Calculated properties

| crystal | space group | system | method | result | measured |
|---|---|---|---|---|---|
| hexagonal AuScO2 | P6_3/mmc | - | PET-OMat-S (machine-learned potential) | isotropic average of the lattice thermal conductivity tensor at room temperature 13.03 W/(m·K); in-plane (⊥ c) lattice thermal conductivity at room temperature 10.81 W/(m·K); lattice thermal conductivity κL along c at room temperature 17.48 W/(m·K); κl,avg (300 K, no isotope scattering) 13.04 W/(m·K) | - |
| hexagonal MoAlC2 | P-6m2 | - | PBEsol | frequency of the lowest Γ-point optical mode (negative values denote imaginary frequencies) 230.6 cm⁻¹; ab-plane electron-phonon resistivity at room temperature 10.24 uOhm cm; phonon-induced electrical resistivity in the c direction at room temperature 8.969 uOhm cm; average distance an electron travels between collisions at room temperature 15.40 nm | - |
| trigonal Au3CsSe2 | P-3m1 | - | r²SCAN | V/N 31.5 Å³ per atom | volume = 29.64 Å³/atom (diffraction) |
| L1₁-ordered CuPt | - | +3% biaxial strain in the (0001) plane | r²SCAN | mean Fermi speed 6.731 10⁵ m/s; intraband plasma frequency ωp (isotropic average) 6.667 eV; in-plane Drude plasma frequency 7.482 eV; c-axis unscreened plasma energy 4.624 eV; product of resistivity and electron mean free path, averaged over directions 8.742 10⁻¹⁶ Ω m²; ρ0λ within the basal plane 6.893 10⁻¹⁶ Ω m² | - |
| cubic ordered Mg0.25Zn0.75O | P-43m | - | PBE+D3(BJ) | ΔHf -1.89 eV/atom | - |
| tetragonal ordered Zr0.25Ti0.5Hf0.25N | P4mm | on the lattice of ZrTi2NbN4 | r²SCAN | density of states within about 0.2 eV of the Fermi energy 0.370 states/eV per atom | - |
| trigonal AlBNP | P3m1 | - | LDA | V/N 11.2 Å³ per atom | - |
| orthorhombic strontium monosilicide | Cmcm | - | PBEsol | bulk modulus 47 GPa | - |